MnB2 (P6/mmm, #191)
functional: PBE
remark: not the ground state
volume: 7.5 Å³/atom
measured: volume = 7.93 Å³/atom (diffraction)

Ni6As2P (P-6, #174)
functional: MACE-MPA-0 (machine-learned potential)
volume: 12.2 Å³/atom